Mo₂S₃Se, 2D sheet by HSE06@PBE => theoretical minimum vertical band gap 2.066 eV
3C-SiC [F4̄3m, #216], +2% isotropic strain within the (111) plane by HSE06 hybrid DFT => theoretical minimum vertical band gap 5.624 eV; vs observed: unstrained SiC (3C, F-43m): smallest direct gap = 6.0 eV (298 K)
TaInBa₂O₆ [P4/mmm, #123], ε_biax = -1.5% in the (110) plane, all other strains zero by HSE06@PBE => theoretical minimum vertical band gap 3.770 eV
As₂O₅ [Fdd2, #43], +2.4% isotropic strain within the (100) plane by GGA-PBEsol => theoretical minimum vertical band gap 2.169 eV
Pb₂SSe, 2D sheet, uniaxial strain of +2% in the sheet plane, transverse to the shortest primitive vector, no Poisson relaxation by r2SCAN meta-GGA => theoretical minimum vertical band gap 1.956 eV
MgGeN₂ [R3m, #160], under 5 GPa by GGA-PBEsol => theoretical minimum vertical band gap 0.310 eV; vs observed: MgGeN2 (Pna21): band gap = 4.28 eV (film, optical transmittance)
K3Au3Sb2 [R-3m], +0.75% uniaxial strain along [0001] by PW91 => theoretical minimum vertical band gap 1.189 eV
AlGa₂InO₆ [R3, #146], +2% isotropic strain within the (0001) plane by GGA-PBE => theoretical minimum vertical band gap 2.245 eV
AsGaS₂Te [Imm2, #44], at the lattice parameters of SbGaS₂Te by PBE0 => theoretical minimum vertical band gap 1.140 eV
ScLuO3 [P3m1], +0.8% biaxial strain in the (0001) plane by HSE06 hybrid DFT => theoretical minimum vertical band gap 5.800 eV
rock-salt LiCl [Fm-3m] by GGA-PBEsol => theoretical minimum vertical band gap 6.319 eV; vs observed: band gap = 9.4 eV
Ga₃P₂As [I4̄m2, #119] by GW (G0W0 from PBE) => theoretical minimum vertical band gap 2.136 eV
zinc-blende AlP [F4̄3m, #216], under 1.5 GPa by WC => theoretical minimum vertical band gap 3.474 eV; vs observed: AlP (zincblende, F-43m) at ambient pressure: smallest direct gap = 3.63 eV (at zone centre, extrapolated to 0 K)
Mg2GeO4 [Fd-3m] by HSE06 hybrid DFT => theoretical minimum vertical band gap 5.140 eV; vs observed: Mg2GeO4 (spinel, Fd-3m): optical gap = 5.1 eV (film, spectroscopic ellipsometry)
ZnSiN₂ [P3m1, #156], under 9 GPa by r²SCAN0 => theoretical minimum vertical band gap 3.117 eV
ScGa₅N₆ [R3, #146], at the lattice parameters of Ga₅AlN₆ by HSE06 hybrid DFT => theoretical minimum vertical band gap 3.937 eV
Ti₃HfO₈ [P4̄m2, #115], +1% isotropic strain within the (100) plane by GW (G0W0 from PBE) => theoretical minimum vertical band gap 3.868 eV
β-CuCl, -3% strain along [112̄0], no Poisson relaxation by PBE+D4 => theoretical minimum vertical band gap 0.464 eV; vs observed: unstrained CuCl (F-43m): band gap = 3.4 eV
Se [P3₁21, #152] by HSE06 hybrid DFT => theoretical minimum vertical band gap 1.125 eV; vs observed: smallest direct gap = 1.95 eV (at an unstated temperature)
TiGe [F4̄3m, #216] by GGA-PBEsol => theoretical minimum vertical band gap 0.149 eV
AlB₃N₄ [Pmm2, #25] by GFN1-xTB (tight binding) (remark: doubtful: it relaxed to a cell whose proportions differ from the given one's by over 8%) => theoretical minimum vertical band gap 1.391 eV
MoWO₆, 2D sheet by GGA-PBEsol (remark: doubtful) => theoretical minimum vertical band gap 2.349 eV
SnZrPb₂O₆ [Fm3̄m, #225] by HSE06@PBE => theoretical minimum vertical band gap 3.675 eV
Sc4InN5 [I4/m], +2% biaxial strain in the (001) plane by LAK => theoretical minimum vertical band gap 2.130 eV